TM gives a neutral N interstitial in Ti8N4O (space group P-4m2) (26-atom cell) a N(E) within ~0.4 eV of EF of 0.554 states/eV per atom.
r²SCAN predicts that the (110) surface of Tl2RuCl2Br4 (space group C2/m) (5.7 Å film) has a calculated E_gap of 0.28 eV.
r2SCAN+SOC predicts that a neutral Hᵢ center in Pb₇Se₄Te₃ (space group Immm, orthorhombic) (28-atom simulation cell, with respect to the elemental phases) (remark: doubtful: it includes the strain energy of another functional's geometry) has an energy of formation of 1.07 eV.
GGA-PBEsol gives Ga substituting for Cd (next to 4 Te) in Cd2Zn3S2Te3 (space group Cm) (1 in 6) a ΔE_sub of 0.53 eV.
r²SCAN predicts that a (100)-oriented CsGaP surface (space group Immm, orthorhombic) (film thickness 7.7 Å) has a specific surface energy of 0.68 J/m^2.
r²SCAN predicts that the (001) surface of LaIrGe (space group P213) (9.7 Å film) has a workfunction of 3.45 eV.
HISS predicts that the (100) surface of Hg3Zn2Te5 (space group C2) (5.0 Å film) has an EA of 3.01 eV.
HISS gives a Ge_Al center (next to 8 Al and 4 V) in VAl₂ (space group Fddd, orthorhombic) (1 in every 32 substituted) (remark: doubtful: the cell isn't fully relaxed) a N(E) within ~0.4 eV of EF of 0.265 states/eV per atom.
r2SCAN+SOC predicts that IrPt₁₁Ag₄ (space group Ama2, orthorhombic) (widely separated impurity pair) has a N(E) within ~0.4 eV of EF of 0.850 states/eV per atom.
r2SCAN+D3(BJ)-ATM predicts that the (11-20) surface of IrO3 (space group R-3c) (4.8 Å film) has a calculated E_gap of 0.00 eV.
HSE predicts that a (100)-oriented film of EuZnSbF (roughly 8 Å in thickness, outermost Sb sites occupied by Bi) (remark: doubtful) has an EA of 2.67 eV.
r²SCAN predicts that LiAuH2 (space group R-3m) has a volume per atom of 10.7 Å^3/atom.
HSE predicts that the (100) surface of Zr3Se2 (space group I4/mmm) (5.5 Å film) has a calculated E_gap of 0.00 eV.
GGA-PBEsol predicts that a Zn_Ga center (site 1 of 2) in Sr₂AgGa₃ (space group Fmmm, orthorhombic) (1 in every 18 substituted) has a N(E) within ~0.4 eV of EF of 0.597 states/eV per atom.
GGA-PBEsol predicts that chalcopyrite lithium aluminum telluride has a volumetric mass density of 4.064 g/cm3, a ⟨dNN⟩ of 2.653 Å, an a-axis lattice constant of 6.341 Å, a c-axis lattice parameter of 11.75 Å and an average distance between Al and its 4 nearest neighbours of 2.624 Å. Experimentally, it has a = 6.351, c = 11.691 Å.
r2SCAN+SOC gives La₄CuZn (space group P4/mmm, tetragonal) (remark: doubtful: it includes the strain energy of another functional's geometry) an E_form of -0.14 eV atom⁻¹.
r²SCAN predicts that Ti₆CoS₂ (space group P6̄2m, hexagonal) has a N(E) within ~0.2 eV of EF of 0.589 states/eV per atom, an isotropic shear modulus μ (Hill approximation) of 90.72 GPa, a polycrystalline Young's modulus (Hill) of 228.3 GPa, a c11 of 276.9 GPa, a c12 of 103.0 GPa and a c13 of 99.91 GPa.
PET-OMat-S (machine-learned potential) gives Rb₂LiRhH₆ (space group P3̄m1, trigonal) a bulk modulus B of 14 GPa.
r²SCAN gives a Cd_Pd center (next to 4 Ag and 8 Pd) in Pd₃Ag (space group Cmmm, orthorhombic) (1 in every 27 substituted) an a-axis lattice constant of 5.566 Å, a lattice constant b of 8.033 Å, a c-axis lattice parameter of 2.778 Å, an average bond length at the dopant site (12 nearest neighbors) of 2.817 Å and a ΔV/V (per-atom volumes) of 0.659 %.
GGA-PBEsol predicts that Ti₄Co₃IrRh₄ (space group P2/c, monoclinic) has an average distance between Ir and its 12 nearest neighbours of 2.604 Å and an average distance between Co and its 12 nearest neighbours of 2.631 Å.
r²SCAN gives a Tl_Ga center in SrIn₆Ga₂ (space group P4/mmm, tetragonal) (1 in every 8 substituted) a ΔE_sub of 0.43 eV.
DFT-LDA predicts that RhCo₅Al₆ (space group P4/mmm, tetragonal) has a N(E) within ~0.4 eV of EF of 0.474 states/eV per atom.
r²SCAN gives a (110)-oriented CoPd₄Al₅ surface (space group P4/mmm, tetragonal) (film thickness 8.5 Å) (remark: doubtful) a specific surface energy of 1.47 J/m^2.
TASK gives the (100) surface of Mg2C3 (space group Pnnm) (15.8 Å film) an EA of 2.15 eV.